First-principles data

rutile TiO2 (P42/mnm), -0.5% biaxial strain in the (001) plane; GFN1-xTB (tight binding); volume 9.2 Å³/atom [expt.: unstrained TiO2 (P42/mnm): volume 10.40 Å³/atom (diffraction)]
SnSi3C2Ge2 (Cmm2); DFT (PBEsol); volume 16.2 Å³/atom
AgInCuSn (Pm), at 3 GPa; DFT (PBE); volume 20.1 Å³/atom
Cd₃Hg₃Zn₂Se₈ (Cmm2), +1.6% isotropic strain within the (001) plane; r2SCAN meta-GGA; volume 27.7 Å³/atom
cubic perovskite barium ruthenium trioxide, under an applied pressure of 8 GPa; PET-OMat-S (machine-learned potential); volume 12.7 Å³/atom [expt.: BaRuO3 (R-3m) at ambient pressure: volume 13.78 Å³/atom (diffraction)]
CuBeAs (P6₃/mmc); DFT (PBE); volume 14.3 Å³/atom
K3SbS4 (Cmc21), -1% biaxial strain in the (001) plane; MACE-MPA-0 (machine-learned potential); volume 30.8 Å³/atom [expt.: unstrained K3SbS4 (Cmc21): volume 29.12 Å³/atom (diffraction)]
In₂PSb (P3m1), +1.5% uniaxial deformation along [0001]; DFT-LDA; volume 29.4 Å³/atom